| Formula | Space group | System | Functional | Result | measured |
|---|---|---|---|---|---|
| cubic Th3SnC | Pm-3m | - | DFT-r2SCAN | theoretical density 10.51 g/cm³; formation energy with respect to competing phases 72 meV/atom; energy of cohesion 6.19 eV per atom; N(E_F) 0.81 per eV per atom | - |
| orthorhombic TiPN3 | Pmc2_1 | - | DFT-r2SCAN | ε_s 26 | - |
| Ca2AlNbO6 | R-3 | - | DFT-PBEsol | V/N 11 A^3/atom | - |
| tetragonal Tl4AuTe2I | I4/mcm | non-spin-polarized | r2SCAN+rVV10 | V/N 32 A^3/atom | - |
| orthorhombic KNbN2 | Pna2_1 | - | perturbation theory (r2SCAN) | ε_∞ (AMSET input) 5.9 | - |
| tetragonal Li2BaSnS4 | I-42m | - | DFT-r2SCAN | heat of formation -1.5 eV per atom | - |
| hexagonal CsAlSi | P6_3/mmc | - | r2SCAN+rVV10 | main component V_zz of the aluminum EFG tensor 5.12 10²¹ V/m²; field-gradient asymmetry (V_xx − V_yy)/V_zz at the Al nucleus 0.00; highest nuclear quadrupole resonance frequency of ²⁷Al 5.44 MHz; NQCC of ²⁷Al 18.15 MHz | - |
| Hg3PClF5 | Cm | - | r2SCAN+rVV10 | total magnetic moment per atom 0.0 Bohr magnetons per atom | - |
| rhombohedral lanthanum gallate | R-3c | - | DFT-r2SCAN | calculated band-gap energy 4.4 eV | LaGaO3 (orthorhombic perovskite, Pnma): band gap 4.4 eV |
| tetragonal barium thioaluminate | I422 | - | DFT-r2SCAN | heat of formation -1.7 eV per atom | - |
| tetragonal palladium oxide | P4_2/mmc | - | r2SCAN+rVV10 | V/N 12 A^3/atom | volume 12.23 Å³/atom (diffraction) |
| tetragonal CuW3O9 | P4/mmm | - | r2SCAN, from the Fermi surface | average unscreened plasma frequency 3.99 eV | - |
| hexagonal Li5Sr | P6/mmm | - | PBEsol with the coupling to phonons | electronic specific heat coefficient γ 12.09 mJ/(mol K²) | - |
| tetragonal HfVGe | I4/mmm | - | DFT-r2SCAN | V/N 16 A^3/atom | - |
| cubic RhAsO | P2_13 | - | r2SCAN+rVV10 | main component V_zz of the arsenic EFG tensor 24.59 10²¹ V/m²; field-gradient asymmetry (V_xx − V_yy)/V_zz at the As nucleus 0.00; ν_NQR(⁷⁵As) 92.47 MHz; nuclear quadrupole coupling constant (NQCC) of ⁷⁵As 184.93 MHz | - |
| orthorhombic GaSeCl | Pnnm | - | r2SCAN+D4 | heat of formation -1.0 eV per atom | - |
| orthorhombic Ge2SeSF4 | Imm2 | - | DFT-HSE06 | calculated minimum vertical gap between the valence and conduction bands 1.03 eV | - |
| tetragonal ThGeTe | P4/nmm | - | DFT-r2SCAN | total magnetic moment per atom 0.0 Bohr magnetons per atom | - |
| monoclinic Na5PrW4O16 | P2/m | - | DFT-r2SCAN | heat of formation -2.5 eV per atom | - |
| monoclinic AgCuO2 | C2/m | - | r2SCAN+rVV10 | spectral width of the hyperbolic region 0.00 eV; chroma √(a*² + b*²) 5; lightness index L* 63; a* value 4; b* color value (+ yellow, − blue) -3; solar absorptance α_s (flat surface) 60 % | - |
| cubic Cd2Ta2O6Se | Fd-3m | - | DFT-HSE06 | calculated minimum vertical gap between the valence and conduction bands 5.00 eV; calculated band gap with SOC 4.66 eV | - |
| iridarsenite (iridium diarsenide) | - | - | DFT-r2SCAN | V/N 18 A^3/atom | volume 17.34 Å³/atom (diffraction) |
| LiCaAs | Pnma | - | r2SCAN, of the electrons alone, at long wavelengths | linear birefringence 0.047; refractive index n 2.808 | - |
| cubic Y2PdIn | Fm-3m | - | DFT-PBEsol | total magnetic moment per atom 0.0 Bohr magnetons per atom | - |